rev-vdW-DF2 run on h-BN finished: lowest optical phonon at the zone centre (negative if imaginary) = 36.13 cm⁻¹
LDA run on Ge3Si3N8 (R3), +1% (0001) biaxial strain finished: calculated smallest direct gap = 2.719 eV
SevenNet-0 (machine-learned potential) run on NiAuPtFe (Pmmm) (remark: not the ground state) finished: bulk modulus = 183 GPa
PET-OMat-S (machine-learned potential) run on Fe3SnSi (R3m) finished: volume = 14.4 Å³ per atom
r2SCAN run on CSi2 (P3m1) finished: density of states within about 0.4 eV of the Fermi level = 0.133 states/eV per atom
LDA run on Li2TaNbS6 (P4/m) (remark: doubtful: it includes the strain energy of another functional's geometry) finished: energy of formation = -1.03 eV per atom
MACE-MPA-0 (machine-learned potential) run on AuSbZr2O6 (P4/mmm) finished: lowest optical phonon at the zone centre (negative if imaginary) = -232.2 cm⁻¹
WC run on ideal β-cristobalite GeO2 finished: calculated band gap = 2.75 eV [experiment: GeO2 (rutile, P42/mnm): band gap 4.68 eV]
PBEsol run on Sc3LaB4O12 (R32), using the LaFe3B4O12 cell parameters finished: calculated smallest direct gap = 4.742 eV
PBE run on wurtzite ZnS finished: calculated smallest direct gap = 2.073 eV [experiment: band gap 3.91 eV (2H, 2 K, gap at Gamma)]
PBE+U run on ReMnO5 (Pnma) finished: net moment = 0.00 μB per atom
PBEsol run on Al4InN5 (R-3m), -1.5% (0001) biaxial strain (remark: without LO-TO splitting) finished: top optical phonon = 811 cm⁻¹
PBE0 run on zinc-blende SnC (F-43m) (remark: doubtful: the pseudopotential, basis or grid may have caused an error) finished: calculated smallest direct gap = 3.271 eV
PBEsol run on Ti2CGe MAX phase (P63/mmc) finished: volume = 13.0 Å³ per atom
PET-MAD-S 1.6 (machine-learned potential) run on InTe (Fm-3m) finished: bulk modulus = 40 GPa [experiment: bulk modulus 69.7 GPa (6-coordinate)]
PBE run on Mn2AlO4 (Imma), +0.5% biaxial strain in the (001) plane (remark: doubtful: differences from other cells or methods may come from unequal k-meshes, smearings or other settings) finished: largest spin moment on one atom = 3.570 μB
PBEsol run on SiO2 (I41/amd), ε_[100] = -1.6%, uniaxial finished: volume = 8.6 Å³ per atom [experiment: unstrained SiO2 (P3221): volume 12.55 Å³/atom (diffraction)]
PBEsol run on Al4GaInN6 (Cm) finished: lattice constant a = 11.69 Å, lattice constant b = 3.186 Å, lattice constant c = 7.586 Å, density = 4.581 g/cm³, mean distance to the nearest neighbour = 1.914 Å, β of the conventional cell = 104.9 °
r2SCAN run on CrCuS2 (R3m), +2% (0001) biaxial strain finished: lattice constant a = 3.582 Å, lattice constant c = 18.12 Å, density = 4.445 g/cm³, mean distance to the nearest neighbour = 2.291 Å, shortest distance from S to its first shell of neighbours = 2.190 Å, longest distance from S to its first shell of neighbours = 2.524 Å [experiment: unstrained CrCuS2 (layered rhombohedral, ordered, R3m): a = 3.48, c = 18.689 Å (hexagonal setting, powder X-ray diffraction)]
r2SCAN run on WTa (P2/m), ε_[100] = -0.5%, uniaxial finished: longest distance from Ta to its first shell of neighbours = 3.331 Å, mean transverse strain = 0.183 %
PBEsol run on MgGeAs2 (I-42d), using the MgSiAs2 cell parameters finished: mean distance to the nearest neighbour = 2.443 Å, mean distance from the Ge site to its 4 nearest neighbours = 2.401 Å
PBE run on HgIn2Se4 (I-4), +1.5% biaxial strain in the (001) plane (remark: without LO-TO splitting) finished: top optical phonon = 196 cm⁻¹
r2SCAN run on ZnBaF4 (Cmc21), ε_[100] = -0.5%, uniaxial finished: static permittivity = 11.9
PET-OMat-S (machine-learned potential) run on TiGeSi4N8 (I-4) finished: energy of formation = -0.90 eV per atom